## 2H-CuInO2 (space group P63/mmc), +1.6% biaxial strain in the (11-20) plane
DFT (PBE) results
lowest q = 0 optical phonon frequency ν_opt (minus sign if imaginary): 40.43 cm^-1

## FePI (space group Pmn21), +1% uniaxial strain along [010]
revPBE results
lowest q = 0 optical phonon frequency ν_opt (minus sign if imaginary): 95.73 cm^-1

## LuTaO₄ (space group No. 65)
DFT (PBEsol) results
lowest q = 0 optical phonon frequency ν_opt (minus sign if imaginary): -63.50 cm^-1
mean high-frequency relative permittivity: 5.073
polarization-averaged long-wavelength refractive index: 2.252
experimental value: LuTaO4 (M'-type fergusonite, P2/a, P2/c): electronic permittivity 4.18 (ceramic, 300 K, infrared reflectivity fit)

## B₅P₃As₂ (space group No. 160), uniaxial [0001] strain of -1.5%
DFT (PBEsol) results
lowest q = 0 optical phonon frequency ν_opt (minus sign if imaginary): 106.0 cm^-1
mean high-frequency relative permittivity: 9.559
polarization-averaged long-wavelength refractive index: 3.092
linear birefringence (e-ray index minus o-ray index): -0.018

## TaNbN2 (space group Pmmn)
PET-MAD-S 1.6 (machine-learned potential) results
lowest q = 0 optical phonon frequency ν_opt (minus sign if imaginary): 29.42 cm^-1

## TaSnTe₄, 2D sheet
PET-OMAD-S (machine-learned potential) results
lowest q = 0 optical phonon frequency ν_opt (minus sign if imaginary): 17.81 cm^-1

## MoS₂, 2D sheet, +0.8% equibiaxial in-plane strain
GFN1-xTB (tight binding) results
lowest q = 0 optical phonon frequency ν_opt (minus sign if imaginary): 238.5 cm^-1

## Cd₂HgF₆ (space group No. 164)
SevenNet-l3i5 (machine-learned potential) results
lowest q = 0 optical phonon frequency ν_opt (minus sign if imaginary): 56.12 cm^-1

## GaAl2P3 (space group I-4m2), -2% biaxial strain in the (100) plane
DFT (PBEsol) results
lowest q = 0 optical phonon frequency ν_opt (minus sign if imaginary): 103.6 cm^-1
mean high-frequency relative permittivity: 9.013
polarization-averaged long-wavelength refractive index: 3.002

## CdGeCO (space group No. 160)
SevenNet-0 (machine-learned potential) results
lowest q = 0 optical phonon frequency ν_opt (minus sign if imaginary): -85.44 cm^-1

## TiNbAl₄ (space group No. 38)
PET-MAD-S 1.6 (machine-learned potential) results
lowest q = 0 optical phonon frequency ν_opt (minus sign if imaginary): 186.7 cm^-1

## Fe₂RuCd (space group No. 225)
SevenNet-l3i5 (machine-learned potential) results
lowest q = 0 optical phonon frequency ν_opt (minus sign if imaginary): 59.32 cm^-1

## PbNbO3 (space group Pm-3m)
DFT (PBEsol) results
lowest q = 0 optical phonon frequency ν_opt (minus sign if imaginary): 31.78 cm^-1

## hexagonal BN, +0.75% [112̄0]/[11̄00] shear strain
rev-vdW-DF2 results
lowest q = 0 optical phonon frequency ν_opt (minus sign if imaginary): 36.55 cm^-1

## TiO₂ (space group No. 62), +1.5% [100]/[010] shear strain
r2SCAN meta-GGA results
lowest q = 0 optical phonon frequency ν_opt (minus sign if imaginary): 30.22 cm^-1
mean high-frequency relative permittivity: 3.998
polarization-averaged long-wavelength refractive index: 2.000
experimental value: unstrained TiO2 (phase not stated): refractive index 2.9 (at 488 nm, 298 K); unstrained TiO2 (rutile, P42/mnm): electronic permittivity 7.37 (weighted mean over directions)

## B₄AlNAs₄ (space group No. 160)
DFT (PBEsol) results
lowest q = 0 optical phonon frequency ν_opt (minus sign if imaginary): 82.60 cm^-1

## Al3AsSb2 (space group P3m1), -3% biaxial strain in the (10-10) plane
PET-OMAD-S (machine-learned potential) results
lowest q = 0 optical phonon frequency ν_opt (minus sign if imaginary): 38.12 cm^-1

## Ti₃MoSi₄ (space group No. 47), biaxial ε∥ = -0.75%, (010) plane
PET-OMat-S (machine-learned potential) results
lowest q = 0 optical phonon frequency ν_opt (minus sign if imaginary): -50.02 cm^-1

## NaSr₂SiBr (space group No. 99)
DFT (PBEsol) results
lowest q = 0 optical phonon frequency ν_opt (minus sign if imaginary): 37.30 cm^-1

## CaHfMn₄Si₄ (space group No. 12)
PET-OMat-S (machine-learned potential) results
lowest q = 0 optical phonon frequency ν_opt (minus sign if imaginary): 93.28 cm^-1

## low quartz (SiO₂), biaxial ε∥ = +1%, (0001) plane
BKS (force field) results
lowest q = 0 optical phonon frequency ν_opt (minus sign if imaginary): 163.9 cm^-1

## TiSi (space group Cmmm), +3.38% shear strain between [010] and [001]
PET-OMAD-S (machine-learned potential) results
lowest q = 0 optical phonon frequency ν_opt (minus sign if imaginary): 188.4 cm^-1

## rhombohedral BiAlO3 (space group R3c)
PET-OMat-S (machine-learned potential) results
lowest q = 0 optical phonon frequency ν_opt (minus sign if imaginary): 79.62 cm^-1

## ScPb₂TaO₆ (space group No. 38), uniaxial [001] strain of +1%
MACE-MPA-0 (machine-learned potential) results
lowest q = 0 optical phonon frequency ν_opt (minus sign if imaginary): 41.07 cm^-1